C7H7KO6S (P-1): theory against experiment

### Volume
| source | value | notes |
|---|---|---|
| lab | 11.05 Å³/atom | 293 K, diffraction |
| r2SCAN+rVV10 | 10.38 Å³/atom | calculated |